{"formula": "SrPbHf2O6", "sg": "Imm2", "xc": "HSE06", "computed lowest direct bandgap [eV]": 4.85, "mass per unit volume [g/cm^3]": 8.99, "energy relative to the most stable decomposition products [meV atom⁻¹]": 24}
{"formula": "BaMoO4", "sg": "P-6", "xc": "HSE06", "computed lowest direct bandgap [eV]": 4.08, "experiment": "BaMoO4 (scheelite, I41/a): optical gap 4.47 eV (powder, ball-milled 30 min at 850 rpm, crystallite size 27 nm, UV-Vis absorption)"}
{"formula": "WS4", "sg": "Cm", "xc": "HSE06", "computed lowest direct bandgap [eV]": 1.89}
{"formula": "MgCd2TeO6", "sg": "P21/c", "xc": "r2SCAN+rVV10", "computed lowest direct bandgap [eV]": 2.36}
{"formula": "SrCuP", "sg": "P63/mmc", "xc": "HSE06", "computed lowest direct bandgap [eV]": 1.05}
{"formula": "Ca5As3H", "sg": "P63/mcm", "case": "no spin", "xc": "HSE06", "computed lowest direct bandgap [eV]": 1.16, "mass per unit volume [g/cm^3]": 3.43}
{"formula": "Ti2SnO5", "sg": "P21/c", "xc": "HSE06", "computed lowest direct bandgap [eV]": 2.97}
{"formula": "BaInPbH", "sg": "P3m1", "xc": "HSE06", "computed lowest direct bandgap [eV]": 0.20}
{"formula": "ordered CuGa0.5Al0.5S2", "sg": "I-4", "xc": "HSE06", "computed lowest direct bandgap [eV]": 2.61}
{"formula": "CsInS2", "sg": "C2/c", "xc": "HSE06", "computed lowest direct bandgap [eV]": 3.36}
{"formula": "MgBe2Cl6", "sg": "C2/m", "xc": "HSE06", "computed lowest direct bandgap [eV]": 6.40}
{"formula": "BiSeBr", "sg": "P3m1", "xc": "HSE06", "computed lowest direct bandgap [eV]": 1.87, "experiment": "BiSeBr (Pnma): smallest direct gap 1.54 eV (film, room-temperature photoluminescence peak)"}
{"formula": "CuP4S3I", "sg": "P-1", "xc": "HSE06", "computed lowest direct bandgap [eV]": 2.89}
{"formula": "InZrCl4F", "sg": "Pmmn", "xc": "HSE06", "computed lowest direct bandgap [eV]": 3.38}
{"formula": "LiAgBr2", "sg": "Pmn21", "xc": "HSE06", "computed lowest direct bandgap [eV]": 3.47}
{"formula": "RbMgPO4", "sg": "Pna21", "xc": "HSE06", "computed lowest direct bandgap [eV]": 6.42}
{"formula": "GeIBr", "sg": "Pmmn", "xc": "r2SCAN+D4", "computed lowest direct bandgap [eV]": 1.98}
{"formula": "LiTh3AsO5", "sg": "P4/nmm", "xc": "HSE06", "computed lowest direct bandgap [eV]": 1.60}
{"formula": "NbSBr3", "sg": "P63/m", "xc": "HSE06", "computed lowest direct bandgap [eV]": 1.93}
{"formula": "SrHfF6", "sg": "Cmme", "xc": "r²SCAN", "computed lowest direct bandgap [eV]": 8.04}
{"formula": "RaBaS2", "sg": "R-3m", "xc": "HSE06", "computed lowest direct bandgap [eV]": 3.30}
{"formula": "AgAuI2", "sg": "I-42d", "xc": "HSE06", "computed lowest direct bandgap [eV]": 1.52}
{"formula": "hexagonal Li2O2", "xc": "HSE06", "computed lowest direct bandgap [eV]": 4.45, "experiment": "optical gap 3.0 eV (powder, 295 K, UV/Vis diffuse reflectance)"}
{"formula": "AgI", "sg": "P63/mmc", "xc": "HSE06", "computed lowest direct bandgap [eV]": 2.17, "experiment": "AgI (wurtzite, P63mc): band gap 2.8 eV (300 K)"}
{"formula": "LiBeP", "sg": "F-43m", "xc": "HSE06", "computed lowest direct bandgap [eV]": 3.56, "mass per unit volume [g/cm^3]": 2.04, "experiment": "LiBeP (anti-PbFCl type, P4/nmm): density 1.98 g/cm³"}
{"formula": "ZnI2", "sg": "C222", "xc": "r2SCAN+rVV10", "computed lowest direct bandgap [eV]": 3.10, "experiment": "ZnI2 (I41/acd): band gap 4.75 eV"}
{"formula": "LiAl(CN2)2", "sg": "Pnnm", "xc": "LDA", "computed lowest direct bandgap [eV]": 3.40}
{"formula": "KMgP", "sg": "P4/nmm", "xc": "HSE06", "computed lowest direct bandgap [eV]": 2.54, "mass per unit volume [g/cm^3]": 2.10, "energy relative to the most stable decomposition products [meV atom⁻¹]": -164}
{"formula": "Cs2GeBrCl3", "sg": "Aem2", "xc": "HSE06", "computed lowest direct bandgap [eV]": 2.33}
{"formula": "Na2PtO2", "sg": "Immm", "xc": "HSE06", "computed lowest direct bandgap [eV]": 3.26}
{"formula": "LiHgS", "sg": "I4/mmm", "xc": "HSE06", "computed lowest direct bandgap [eV]": 2.91}
{"formula": "ordered LiHg0.5Cd0.5Sb", "sg": "P-4m2", "xc": "r2SCANh", "computed lowest direct bandgap [eV]": 0.36, "mass per unit volume [g/cm^3]": 6.38}